Computed values

Q: What does DFT (r2SCAN) give for tin tungstate (SnWO<sub>4</sub>) (C2/c)?
A: The density is 6.82 g/cm³, the energy above competing phases is 75 meV/atom and the cohesive energy is 5.71 eV/atom.

Task: estimate the DD-r2SCANH with spin-orbit coupling result for sodium antimonite (NaSbO<sub>2</sub>) (C2/c).
Answer: excess of the least direct gap over the band gap by DD-r2SCANH 0.06 eV

Q: What does r2SCAN+rVV10 give for CaPbCu2Te3 (Pnma)?
A: The energy of formation is -0.61 eV per atom.

Task: estimate the DFT (r2SCAN) result for Th<sub>3</sub>OsRhSb<sub>3</sub> (thorium osmium rhodium antimonide) (P3m1).
Answer: volume 27.6 Å³ per atom

Task: estimate the r2SCAN, for the best-conducting or the mean polarisation result for NaZrS<sub>2</sub> (sodium zirconium sulfide) (R-3m).
Answer: photon energy at which transitions between bands give an ε2 of 1 for the best-conducting or the mean polarisation 2.59 eV and energy of the lowest plasmon for the best-conducting or the mean polarisation 1.81 eV

Task: estimate the DFT (r2SCAN) result for titanium(III) oxyfluoride (TiOF) (Pmn2<sub>1</sub>).
Answer: energy of formation -3.35 eV per atom

Task: estimate the PET-MAD, in a cluster expansion on structures that the potential relaxed and DFT didn't result for the Ta-W-Ru compound Ta<sub>2</sub>W<sub>5</sub>Ru (P4/mmm) (pair: Ta W) (remark: or higher).
Answer: temperature of full disorder by a learned potential's cluster expansion 4000 K

Task: estimate the DFT-PBE result for Li<sub>3</sub>Cu<sub>3</sub>P<sub>2</sub> (lithium copper phosphide) (R3m).
Answer: density 4.71 g/cm³, energy above competing phases 101 meV/atom, cohesive energy 3.15 eV/atom and states at Fermi level 0.02 per eV per atom

Task: estimate the DFT (r2SCAN) result for NbGaGe (Cmcm).
Answer: energy of formation -0.35 eV per atom

Q: What does DFT (r2SCAN) give for PtGe2 (Pnnm)?
A: The volume is 17.7 Å³ per atom.
As measured, it has a volume of 17.39 Å³/atom (diffraction).

Q: What does DFT (r2SCAN) give for Lu<sub>2</sub>NiBeB<sub>8</sub> (lutetium nickel beryllium boride) (Amm2)?
A: The density is 7.67 g/cm³, the energy above competing phases is 21 meV/atom, the cohesive energy is 6.11 eV/atom and the states at Fermi level is 0.18 per eV per atom.

Task: estimate the PBEsol, quasi-harmonic to first order result for ThPt4Ge12 (Im-3).
Answer: mean linear thermal expansion from 300 to 1000 K by PBEsol 10.1 10⁻⁶/K, mean linear thermal expansion at 300 K by PBEsol 9.7 10⁻⁶/K, mean Grüneisen parameter at 300 K by PBEsol 1.68 and thermal pressure coefficient at 300 K by PBEsol 3.58 MPa/K